Simulation summary

Within HSE, MnS₂ [Pnnm, no. 58] is found to have a calculated E_gap of 0.97 eV. In the lab, MnS2 (Pa-3) shows a band gap of 2.0 eV (approximate value quoted from Zhou et al.). La₄Sc₂RuSi₃ [Immm, no. 71] (nonmagnetic calculation) was studied in r²SCAN, where its atomic volume equals 25.2 Å3/atom. BAsO₃ [P1, no. 1] was studied in r²SCAN, where its ρ equals 1.91 g cm⁻³ and its energy above the convex hull of competing phases equals 32 meV atom⁻¹. Within r²SCAN, Co₈H [P-3m1, no. 164] is found to have a maximum local moment m_max of 1.99 Bohr magnetons, a saturation magnetization of 1.90 T, an abs(P(E_F)) of 67 % and an energetic preference for ferromagnetism over the lowest-lying alternative ordering of 15 meV per magnetic atom. Within GGA-PBE, Cs₂NaCrBr₆ [Fm-3m, no. 225] is found to have a ρ of 4.04 g cm⁻³, an energy above the convex hull of competing phases of 24 meV atom⁻¹ and an E_coh per atom of 2.87 eV/atom. Within r²SCAN, TlZnCl₃ [Cmcm, no. 63] is found to have a magnetization M of 0.00 μB per atom. CsMg₂Mn₂As₃ [P4mm, no. 99] was studied in r²SCAN, where its magnetization M equals 0.00 μB per atom. Within r²SCAN, BaSnS₃ [Imma, no. 74] is found to have a ρ of 4.59 g cm⁻³, an energy above the convex hull of competing phases of 115 meV atom⁻¹ and an E_coh per atom of 4.05 eV/atom. Experimentally, BaSnS3 (monoclinic) has a density of 4.14 g/cm³ (experimental).